Compound & Space group & Case & Theory & Remark & Result & lab value \\
\hline
gamma-In2Se3 & No. 169 & (0001)-oriented surface & r²SCAN & may be polar & surface energy per unit area 0.34 J/m2 & - \\
Cd2In2S5 & R3m & - & HSE & - & theoretical direct band gap 1.27 eV & - \\
Ba2Zr3RuF20 & P1 & - & HSE & - & theoretical direct band gap 2.65 eV & - \\
Sc3Ga5O12 & No. 230 & (110)-oriented surface & r²SCAN & - & surface energy per unit area 1.85 J/m2 & - \\
GeSbSe & C2/m & - & r2SCAN+D4 & - & theoretical density 5.28 g/cm^3; energy relative to competing phases 62 meV per atom & - \\
Sc2SiS & No. 63 & - & HSE & - & theoretical energy gap 0.00 eV & - \\
CuZn2AlO4 & No. 42 & no spin & r²SCAN & - & formation energy from the elements -1.85 eV/atom & - \\
Al2CO & No. 166 & Ag dopant on an Al site & the study of a defect (r2SCAN, against HSE06's band edges) & - & defect formation enthalpy at mid-gap E_F under the growth conditions most favourable to the defect 1.73 eV; formation energy of the defect on its preferred site (Fermi level at midgap, most favourable chemical potentials) 1.73 eV & - \\
BaAg2Te2 & No. 62 & - & r2SCAN+rVV10 & - & net magnetic moment μ 0.00 μ_B/atom & - \\
AlSiP3 & Pnma & neutral Al vacancy & r²SCAN & - & ΔM_tot per vacancy 0.00 μ_B & - \\
BaAs2P & No. 12 & (001)-oriented surface & r²SCAN & - & surface energy per unit area 0.59 J/m2 & - \\
La5Ge4 & No. 62 & (011)-oriented surface & r²SCAN & - & surface energy per unit area 0.99 J/m2 & - \\
WRu2 & I41/amd & - & r²SCAN & - & incompressibility 327 GPa & - \\
MoB-type WB & - & - & r2SCAN, for its lowest face & - & E_surf 2.43 J/m2; work function Φ 4.78 eV & - \\
W31Mo & No. 225 & - & r²SCAN & - & theoretical density 18.92 g/cm^3; energy relative to competing phases 0 meV per atom; cohesion energy 7.90 eV/atom; density of states at the Fermi level 0.35 per eV per atom & - \\
Bi11GaF36 & No. 5 & - & r2SCAN0 & - & theoretical energy gap 7.48 eV & - \\
ScZr5N6 & No. 12 & dilute solid solution of strontium & r²SCAN & - & strontium heat of solution -0.21 eV; Sr solution enthalpy at saturation 1.16 eV; ΔV per Sr atom 8.2 Å3 & - \\
Ti2SiC MAX phase & - & dilute solid solution of gold & r²SCAN & - & gold heat of solution 0.34 eV; Au solution enthalpy at saturation 0.53 eV; ΔV per Au atom 6.8 Å3 & - \\
SrAg8Ga4 & No. 139 & - & r2SCAN+rVV10 & - & theoretical energy gap 0.00 eV & - \\
Th4N3 & No. 139 & - & r²SCAN & - & formation energy from the elements -1.41 eV/atom & - \\
Zn2NiTa2O8 & No. 15 & - & r2SCAN+U & - & theoretical density 7.83 g/cm^3; energy relative to competing phases 9 meV per atom & - \\
MnGa14AlO24 & No. 1 & - & r²SCAN & - & theoretical density 5.72 g/cm^3; energy relative to competing phases 9 meV per atom; cohesion energy 5.02 eV/atom & - \\
ScPtCd & No. 63 & (001)-oriented surface & r²SCAN & - & surface energy per unit area 1.19 J/m2 & - \\
Sr23Ca8AgO32 & P4/mmm & - & r²SCAN & - & modulus of rigidity 55 GPa; Young's modulus E 140 GPa & - \\
3R-Nb2CS2 & - & - & r2SCAN+D4 & - & volume per atom 16.1 A^3/atom & volume = 15.76 Å³/atom (diffraction) \\
ScGaO3 & No. 185 & - & HSE & - & theoretical direct band gap 5.11 eV; theoretical band gap with SOC 4.99 eV & - \\
La3Pd4 & R-3 & - & r²SCAN & - & theoretical energy gap 0.00 eV & - \\
Ga16Sn7OsO32 & No. 8 & - & r²SCAN & - & net magnetic moment μ 0.00 μ_B/atom & - \\
PrSbO4 & P21/c & (100) surface & band alignment in G0W0 (on r2SCAN's bands) & about 1.2 eV less on a face of like energy; 4f levels left out & G₀W₀ CBM of the lowest-energy facet referenced to the CBM of rutile TiO2 1.99 eV & - \\
Rh4SnSb3 & Pm & neutral Sb vacancy & r²SCAN & - & ΔM_tot per vacancy 0.00 μ_B & - \\
Mn3Al & No. 225 & (100)-oriented surface & r²SCAN & - & surface energy per unit area 1.73 J/m2 & - \\
Tm3CdN & No. 221 & (100)-oriented surface & r²SCAN & - & surface energy per unit area 1.25 J/m2 & - \\